Benchmark for C18S2F10 (P-1)

### Volume
| source | value | notes |
|---|---|---|
| r2SCAN+rVV10 | 11.8 Å³/atom | calculated |
| r2SCAN+D4 | 12.13 Å³/atom | calculated |
| measured | 12.09 Å³/atom | 90 K, diffraction |